Computed values

[DFT (PBEsol)] Cd1 Cu2 Ge1 S2 Se2 [Fmm2, no. 42], 1/1 superlattice: ΔEf = -0.38 eV/atom
[DFT (r2SCAN)] Cu1 Ni1 Si1 Sr1 [P6₃mc, no. 186]: volume = 18.9 Å³/atom
[hybrid DFT (HSE06)] Ag1 Cd1 Cu1 Se4 Sn1 [I-4, no. 82]: calculated band gap = 0.62 eV
[HISS] Co4 Sn1 U1 [F-43m, no. 216]: calculated band gap = 0.00 eV
[DFT (PBEsol)] Al2 Ni1 Pd1 Tc2 Ti2 [P-4m2, no. 115], 1/1 superlattice: ΔEf = -0.60 eV/atom
[DFT (PBEsol)] Sc4RuCo [I422]: volume = 18.6 Å³/atom
[DFT (r2SCAN)] Nb1 Ni1 Pt1 [Pmmn, no. 59], 2/2 superlattice: D_calc = 13.29 g/cm³, average nearest-neighbor distance ⟨dNN⟩ = 2.642 Å, lattice parameter a = 3.813 Å, cell parameter along the b axis = 8.258 Å, unit-cell parameter c = 5.503 Å, average distance from Pt to its 12 nearest neighbors = 2.754 Å
[DFT-LDA] RhCu4 [I4/m] (remark: doubtful: the average over energy may be far from the value at the Fermi level itself, and can even change the other way): density of states within about 0.4 eV of the Fermi energy = 0.653 states/eV per atom
[DFT (r2SCAN)] Al [Cmcm, no. 63]: volume = 17.2 Å³/atom [experiment: Al (Fm-3m): volume 16.60 Å³/atom (diffraction)]
[PET-OMat-S (machine-learned potential)] As1 Hf1 P1 Rh2 [P-3m1, no. 164], 2/2 superlattice: ΔEf = -0.76 eV/atom
[DFT (PBEsol)] A15 Ta₃Pt: volume = 16.9 Å³/atom
[hybrid DFT (HSE06)] TaZn3 [P-6m2]: volume = 16.0 Å³/atom
[PET-MAD-S 1.6 (machine-learned potential)] Au1 In4 Rh1 [P4/mmm, no. 123]: modulus of rigidity (Hill average) = 19.01 GPa, polycrystalline Young's modulus (Hill) = 52.85 GPa, second-order elastic constant C11 = 102.9 GPa, second-order elastic constant C12 = 68.70 GPa, second-order elastic constant C13 = 67.52 GPa, second-order elastic constant C33 = 105.6 GPa
[DFT (PBEsol)] Co1 Ge2 Ni3 [P4mm, no. 99]: ΔEf = -0.27 eV/atom
[DFT (r2SCAN)] Ge1 Si3 Sr4 [Pmm2, no. 25]: density of states within about 0.4 eV of the Fermi energy = 0.346 states/eV per atom
[DFT-LDA] VPdPt [Pmmn], 2 + 2 superlattice: density of states within about 0.4 eV of the Fermi energy = 0.748 states/eV per atom